- B2 RuTi: r²SCAN elastic Debye temperature 506.9 K
- Al₂GaP₂Sb (I4̄m2): PET-OMat-S+D3(BJ) (machine-learned potential) volume 23 Å³ per atom
- rutile germanium oxide (P4₂/mnm), +3% (001) biaxial strain: rigid-ion Morse (force field) energy relative to the unstrained cell 23.35 meV/atom, mean in-plane stress, positive in tension 12.19 GPa
- wurtzite AlN (P63mc), -0.75% biaxial strain in the (0001) plane: LDA volume 10 Å³ per atom [measured: unstrained AlN (P63mc): volume = 10.43 Å³/atom (diffraction)]
- lithium carbodiimide (I4/mmm), +3% (001) biaxial strain: GGA-PBEsol calculated band gap 3.6 eV
- AlCuAgZr (P4mm): GGA-PBEsol energy of formation -0.2 eV per atom
- α-Zr (P63/mmc): GGA-PBEsol density 6.740 g/cm³, mean distance to the nearest neighbour 3.148 Å, lattice constant a 3.188 Å, lattice constant c 5.108 Å, mean distance from the Zr site to its 12 nearest neighbours 3.168 Å [measured: density = 6.44 g/cm³ (298 K), a = 3.23, c = 5.14 Å (hcp, 298 K)]
- aurostibite (gold diantimonide), under 2 GPa: GGA-PBEsol lattice constant a 6.623 Å, density 10.07 g/cm³, mean distance to the nearest neighbour 2.745 Å, shortest distance from Sb to its first shell of neighbours 2.745 Å, longest distance from Sb to its first shell of neighbours 2.878 Å, change in volume -2.172 % [measured: AuSb2 (C2 (pyrite type), Pa-3) at ambient pressure: a = 6.65 Å (diffraction); AuSb2 (aurostibite, pyrite type, Pa-3) at ambient pressure: density = 9.98 g/cm³ (synthetic material)]